First-principles data

Crystal & Symmetry & System & Method & Remark & Result & experimental value \\
\hline
SrPd$_{4}$In$_{6}$(100) surface & I$\bar{4}$2m, no. 121 & 10.5 Å thick layer & PET-OMat-S (machine-learned potential) & - & surface energy γ 0.96 J/m² & - \\
V2SnO6 & P-31m & (11-20) surface, 4.9 Å film & r²SCAN & - & maximum spin magnetic moment on a single atom 0.000 μ_B & - \\
LaFeCN & P4/nmm & Co substituting for Fe, 1 in 8 & PBEsol+DMFT & - & largest long-lived d-shell local moment in the paramagnetic state 0.211 μ_B; largest instantaneous d-shell magnetic moment 1.754 μ_B & - \\
Sr3NiPtO6 & R-3c & neutral Sr vacancy, 44-atom cell & PBE0-1/3 & - & total spin moment per cell 8 μ_B; maximum spin magnetic moment on a single atom 2.124 μ_B & - \\
MgYCuP$_{2}$ & P3m1, no. 156 & - & HSE06 & - & cell volume per atom 19.0 Å3/atom & - \\
BaCu$_{4}$As$_{2}$ & R$\bar{3}$m, no. 166 & - & r²SCAN & - & unit cell dimension a 4.188 Å; c lattice constant 24.71 Å & a = 4.234, c = 24.475 Å (diffraction) \\
BaRh$_{2}$In$_{5}$(010) surface & Immm, no. 71 & 7.8 Å thick layer & HSE06 & - & N(E) within ~0.2 eV of E$_{F}$ 0.465 states/eV per atom & - \\
cubic spinel CdIn$_{2}$O$_{4}$ & - & $\mathrm{Na_{i}}^{0}$ defect, 28-atom simulation cell, with respect to the elemental phases & PET-OMat-S (machine-learned potential) & - & E$_{f}$ 0.37 eV & - \\
orthorhombic MgGeN$_{2}$ & - & $\mathrm{Bi_{Mg}}$ defect, Bi doping level: 25% & r²SCAN & - & unit cell dimension a 5.623 Å; cell parameter along the b axis 6.803 Å; c lattice constant 5.320 Å; average distance from the dopant site to its 4 nearest neighbors 2.434 Å; volume change per atom 8.345 % & - \\
MgWN2 & P63/mmc & - & GW (G0W0@r2SCAN) & - & calculated bandgap 1.60 eV & - \\
CdSe & Fm-3m & Pt substituting for Cd, 1 in 27 & PBEsol & - & energy of substitution 0.61 eV & - \\
α-FeSO$_{4}$ & - & $\mathrm{V_{O}}^{0}$ defect (2-fold site), 36-atom simulation cell & PBEsol & doubtful: the cell isn't fully relaxed & N(E) within ~0.4 eV of E$_{F}$ 0.428 states/eV per atom; spin polarization ratio near the Fermi energy -100 %; total spin moment per cell 24 μ_B; maximum spin magnetic moment on a single atom 3.509 μ_B & - \\
Ir2Rh & I4/mmm & - & EV93 & - & N(E) within ~0.2 eV of E$_{F}$ 1.023 states/eV per atom; average v$_{F}$ 6.008 10⁵ m/s & - \\
Zr$_{5}$Pb$_{3}$Sn & P6$_{3}$/mcm, no. 193 & $\mathrm{In_{Sn}}$ defect, 1 of 4 replaced & OFR2 & - & N(E) within ~0.4 eV of E$_{F}$ 0.630 states/eV per atom & - \\
Sr$_{2}$Pt$_{4}$PdGa$_{3}$ & P$\bar{4}$m2, no. 115 & $\mathrm{Zn_{Ga}}$ defect (8-fold site), 1 of 12 replaced & r2SCAN-L & - & N(E) within ~0.4 eV of E$_{F}$ 0.414 states/eV per atom & - \\
ZrPdNiSn & F$\bar{4}$3m, no. 216 & - & HSE06 & - & calculated bandgap 0.00 eV & - \\
HgZn7S8 & Cm & neutral Cu interstitial, 32-atom cell, from the pure elements & PBEsol+D3 & doubtful: it includes the strain energy of another functional's geometry & E$_{f}$ 2.14 eV & - \\
Mg$_{2}$Cd$_{3}$Te$_{5}$(11$\bar{2}$0) surface & R3m, no. 160 & 4.6 Å thick layer & HSE06 & - & calculated bandgap 3.06 eV & Cd0.6Mg0.4Te (alloy, F-43m): band gap 2.35 eV (film, 5 K) \\
L21 TiCu$_{2}$Al & - & - & r2SCAN+SOC & - & N(E) within ~0.4 eV of E$_{F}$ 0.423 states/eV per atom & - \\
monoclinic Cs2GeSe4SnSr & Cm & - & r²SCAN & doubtful & directional harmonic mean hole mass ⟨1/m$_{h}$*⟩⁻¹ 0.544 m0 & - \\
CoSn$_{2}$(101) surface & I4/mcm, no. 140 & 10.2 Å thick layer & r2SCAN+rVV10 & - & workfunction 4.45 eV & - \\
tetragonal Ba$_2$IrGaN & P4/mmm & Bi substitutional on Ir, 1 out of 6 & r²SCAN & - & N(E) within ~0.4 eV of E$_{F}$ 0.618 states/eV per atom & - \\
Ta$_{2}$Nb$_{3}$Ru$_{5}$ & P2/m, no. 10 & - & r²SCAN & - & N(E) within ~0.4 eV of E$_{F}$ 0.559 states/eV per atom & - \\
Sn$_{5}$Si$_{6}$Ge & P1, no. 1 & - & r²SCAN & doubtful: it includes the strain energy of another functional's geometry & formation energy 0.29 eV atom⁻¹ & - \\
Ta$_{3}$ZnC$_{2}$ & P6$_{3}$/mmc, no. 194 & $\mathrm{Zr_{Ta}}$ defect (6-fold site), 1 of 24 replaced & PET-OMAD-S (machine-learned potential) & - & energy of substitution -0.60 eV & - \\
Co$_{3}$Cu$_{2}$(10$\bar{1}$1) surface & R$\bar{3}$m, no. 166 & 4.3 Å thick layer & optB88-vdW & - & calculated bandgap 0.00 eV & - \\
KRh$_{2}$P$_{2}$(101) surface & I4/mmm, no. 139 & 3.7 Å thick layer & LDA & doubtful: it includes the strain energy of another functional's geometry & surface energy γ 1.23 J/m² & - \\
Sr$_{2}$TaNO$_{3}$ & Cmcm, no. 63 & - & r2SCAN+D3(BJ) & - & formation energy -2.85 eV atom⁻¹ & - \\
W$_{3}$Mo$_{2}$S$_{7}$Se$_{3}$ & Cm, no. 8 & $\mathrm{P_{S}}$ defect (site 5 of 7), 1 of 14 replaced & LDA & doubtful: it includes the strain energy of another functional's geometry & energy of substitution 2.09 eV & - \\
LaNi$_{2}$SnP(100) surface & P4/nmm, no. 129 & 6.4 Å thick layer & LDA & - & workfunction 3.77 eV & - \\
Hf$_{5}$Te$_{4}$ & I4/m, no. 87 & - & PBEsol & - & N(E) within ~0.4 eV of E$_{F}$ 0.550 states/eV per atom & - \\
RuN$_{2}$ & Pnnm, no. 58 & $\mathrm{Mo_{Ru}}$ defect, 1 of 8 replaced & WC & - & N(E) within ~0.4 eV of E$_{F}$ 0.416 states/eV per atom & - \\